Computed values

r²SCAN run on Mo3Ca deposited on amorphous Al2O3 (remark: a learned potential made the glass; this method failed a lab check: effective work function on HfO₂) finished: EWF = 3.323 eV
r²SCAN with HSE06 band edges run on NiSi2 on AlN(10-10) (remark: this method failed its lab check) finished: n-type Schottky barrier = 2.31 eV, p-type Schottky barrier = 3.30 eV
HSE06+SOC run on In0.375Ga0.625As0.4375P0.5625/Al0.1875Ga0.8125As0.75P0.25 heterostructure, coherently strained to (001)-oriented GaAs finished: conduction band step from In0.375Ga0.625As0.4375P0.5625 to Al0.1875Ga0.8125As0.75P0.25 = 0.264 eV, valence band step from Al0.1875Ga0.8125As0.75P0.25 to In0.375Ga0.625As0.4375P0.5625 = -0.008 eV, calculated band gap Eg of In0.375Ga0.625As0.4375P0.5625 = 1.476 eV, calculated band gap Eg of Al0.1875Ga0.8125As0.75P0.25 = 1.731 eV
r²SCAN+rVV10 with HSE06 band edges run on TiS3(001) [P2_1/m]/HfO2(110) [Fm-3m] heterointerface finished: valence band step from HfO2 to TiS3 = 0.02 eV, conduction band step from HfO2 to TiS3 = -4.33 eV
r²SCAN+rVV10 with HSE06 band edges run on YTaO4(11-1) [P2/c] covered by NbTe4(100) [P4/mcc] (remark: this method failed a lab check: a barrier's change between two metals on one substrate) finished: n-type Schottky barrier = 1.92 eV, p-type Schottky barrier = 3.71 eV
r²SCAN+rVV10 run on Pd(111)/LaInO3(100) (orthorhombic perovskite type) (remark: this method failed a lab check: a work of adhesion's change between two substrates) finished: W_sep = 1.58 J m⁻², work of adhesion (limited to the metal's work of cohesion) = 1.58 J m⁻², contact angle θ = 99 degrees
dielectric-dependent hybrid r²SCAN run on MgSiAs2 (space group I-42d) finished: calculated bandgap including spin-orbit coupling = 2.00 eV [experimental value: band gap 1.83 eV]
r²SCAN+rVV10 run on SrGa4O7(100) [C2/c] covered by Cu2SnTe3(121) [Imm2] (remark: this method failed a lab check: work of separation) finished: W_sep = 0.93 J m⁻²
r²SCAN+rVV10 run on Tl(0001)/Nb-terminated NbB2(0001) (aluminium diboride type) finished: W_sep = 2.41 J m⁻², work of adhesion (limited to the metal's work of cohesion) = 0.94 J m⁻², contact angle θ = 0 degrees, equilibrium interface separation deq = 2.50 angstrom
r²SCAN+rVV10 run on P21 HfZrO4(001) on Im-3m W(100) (remark: this method missed its lab check) finished: total (electronic + ionic) out-of-plane dielectric constant of the film = 19.8
HSE06+SOC run on Al0.4375Ga0.5625N/In0.0625Al0.6875Ga0.25N heterostructure, coherently strained to (10−10)-oriented AlN finished: conduction band step from Al0.4375Ga0.5625N to In0.0625Al0.6875Ga0.25N = 0.027 eV, calculated band gap Eg of Al0.4375Ga0.5625N = 4.329 eV, calculated band gap Eg of In0.0625Al0.6875Ga0.25N = 4.415 eV
HSE06+SOC run on In0.125Al0.875As0.375P0.625/In0.375Al0.625As0.25P0.75 heterostructure, coherently strained to (110)-oriented GaAs finished: conduction band step from In0.125Al0.875As0.375P0.625 to In0.375Al0.625As0.25P0.75 = 0.092 eV, valence band step from In0.375Al0.625As0.25P0.75 to In0.125Al0.875As0.375P0.625 = -0.052 eV, calculated band gap Eg of In0.125Al0.875As0.375P0.625 = 2.012 eV, calculated band gap Eg of In0.375Al0.625As0.25P0.75 = 2.052 eV
HSE06+SOC run on Hg0.1875Mg0.8125S/Cd0.125Mg0.875S on GaAs(001) finished: conduction band step from Hg0.1875Mg0.8125S to Cd0.125Mg0.875S = 0.549 eV, valence band step from Cd0.125Mg0.875S to Hg0.1875Mg0.8125S = 0.306 eV, calculated band gap Eg of Hg0.1875Mg0.8125S = 3.195 eV, calculated band gap Eg of Cd0.125Mg0.875S = 4.050 eV
HSE06+SOC run on Si0.9375Sn0.0625/Si0.375Ge0.625 heterostructure, coherently strained to (001)-oriented Si0.5Ge0.5 finished: conduction band step from Si0.9375Sn0.0625 to Si0.375Ge0.625 = 0.405 eV, valence band step from Si0.375Ge0.625 to Si0.9375Sn0.0625 = -0.328 eV, calculated band gap Eg of Si0.9375Sn0.0625 = 0.859 eV, calculated band gap Eg of Si0.375Ge0.625 = 0.936 eV
r²SCAN+rVV10 run on MoTe2(0001) [P6_3/mmc] covered by LiCl(100) [Fm-3m] finished: W_sep = 0.23 J m⁻², shortest interfacial contact distance = 3.57 angstrom, interface dipole (ID) = 0.08 eV
a dielectric-dependent hybrid+SOC run on Ba0.5Pb0.5Hf0.75Ge0.25O3/CaHf0.75Sn0.25O3 heterostructure, coherently strained to (001)-oriented KTa0.75Nb0.25O3 (remark: this method failed a lab check: barrier for electrons) finished: conduction band step from Ba0.5Pb0.5Hf0.75Ge0.25O3 to CaHf0.75Sn0.25O3 = 1.573 eV